Calculated properties

Crystal & Space group & System & Theory & Remark & Result & lab value \\
\hline
C$_6$H$_3$I$_3$ & C2/c, #15 & - & rVV10 & - & volume 18.3 Å³/atom & - \\
FeZn6 & Fm-3m & +3% biaxial strain in the (111) plane, other dimensions held & DFT (PBEsol) & - & mean in-plane stress, positive in tension 6.432 GPa & - \\
Zn4SeTe2S & Cm & +1.6% uniaxial strain along [001] & DFT (r2SCAN) & - & hole mass (harmonic mean over directions) 0.321 m_e; energy relative to the unstrained cell 1.351 meV/atom; uniaxial stress, positive in tension 1.150 GPa & - \\
Be$_6$HgTe$_7$ & I$\bar{4}$m2, #119 & - & DFT (PBEsol) & - & energy of formation -0.29 eV/atom & - \\
HfCdMg$_3$O$_6$ & R3m, #160 & - & MACE-MPA-0 (machine-learned potential) & - & energy of formation -2.37 eV/atom & - \\
AlNiRu$_2$ & Fm$\bar{3}$m, #225 & +1% biaxial strain in the (001) plane & DFT (PBEsol) & - & density of states within about 0.2 eV of the Fermi level 1.144 states/eV per atom; mean Fermi velocity 2.747 10⁵ m/s; energy relative to the unstrained cell 1.689 meV/atom; mean in-plane stress, positive in tension 2.231 GPa & - \\
PtNi$_3$Rh$_4$Ge$_4$ & P$\bar{4}$3m, #215 & at 3 GPa & r²SCAN+SOC & - & volume 14.5 Å³/atom & - \\
ordered In$_{0.75}$Ga$_{0.25}$Se & P3m1, #156 & -1.6% uniaxial strain along [11-20] & r²SCAN+D3(BJ) & - & hole mass (harmonic mean over directions) 0.253 m_e; energy relative to the unstrained cell 1.552 meV/atom; uniaxial stress, positive in tension -1.103 GPa & - \\
B5P2AsSb2 & P1 & P1 order with 56% unlike pairs & AM05 & - & mean electron mass 0.29 m_e & - \\
Ca$_2$SeF$_2$ & P$\bar{3}$m1, #164 & - & DFT (LDA) & - & mean electron mass 0.57 m_e & - \\
Ga$_2$CuBa & Cmcm, #63 & - & DFT (LDA) & - & density of states within about 0.2 eV of the Fermi level 0.462 states/eV per atom & - \\
Al$_3$GaAs$_2$P$_2$ & Pm, #6 & -4.5% uniaxial strain along [010] & DFT (PBEsol) & - & energy relative to the unstrained cell 17.28 meV/atom; uniaxial stress, positive in tension -5.820 GPa & - \\
C6H5FN2O2 & P21/c & - & rVV10 & - & volume 9.4 Å³/atom & volume = 9.74 Å³/atom (120 K, diffraction) \\
Pb$_3$GeO & Pm$\bar{3}$m, #221 & - & DFT (r2SCAN) & - & energy of formation -0.18 eV/atom & - \\
Ni$_7$Pt & Cmmm, #65 & +2.4% biaxial strain in the (001) plane, other dimensions held & DFT (PBEsol) & - & density of states within about 0.2 eV of the Fermi level 1.685 states/eV per atom; spin polarisation near the Fermi level -78.46 %; largest spin moment on one atom 0.677 μB; mean in-plane stress, positive in tension 10.68 GPa & - \\
Tl$_2$SeCl$_4$Br$_2$ & I4/mmm, #139 & +1.5% biaxial strain in the (001) plane & DFT (r2SCAN) & - & volume 28.9 Å³/atom & - \\
NiCoCr$_4$B$_4$ & Pmmm, #47 & - & revTPSS & - & density of states within about 0.2 eV of the Fermi level 0.664 states/eV per atom & - \\
Al3ScO6 & R-3 & - & DFT (PBEsol) & doubtful: two programs disagree under PBEsol & lowest optical phonon at the zone centre (negative if imaginary) 63.23 cm⁻¹ & - \\
MgFe$_2$MnN & P4/mmm, #123 & +2% biaxial strain in the (001) plane, other dimensions held & hybrid DFT (HSE06) & - & net moment 1.67 μB/atom & - \\
Hg$_2$Pb$_3$S$_4$Te & R3m, #160 & at 2 GPa & PET-MAD-S 1.6 (machine-learned potential) & - & volume 25.1 Å³/atom & - \\
Ni$_3$Co & Pmmn, #59 & - & DFT (PBEsol) & - & volume 10.4 Å³/atom & - \\
GaCsBr$_6$ & P1, #1 & - & HSEsol & doubtful & hole mass (harmonic mean over directions) 1.791 m_e & - \\
TaCaO$_2$ & C2/m, #12 & - & RPA@r²SCAN & - & energy of formation -2.18 eV/atom & - \\
Co$_5$Hf$_4$Mg & P4/mmm, #123 & - & MACE-MPA-0 (machine-learned potential) & - & shear modulus (Hill average) 57.33 GPa; Young's modulus (Hill average) 148.9 GPa; elastic constant C11 203.7 GPa; elastic constant C12 88.04 GPa; elastic constant C13 83.41 GPa; elastic constant C33 195.4 GPa & - \\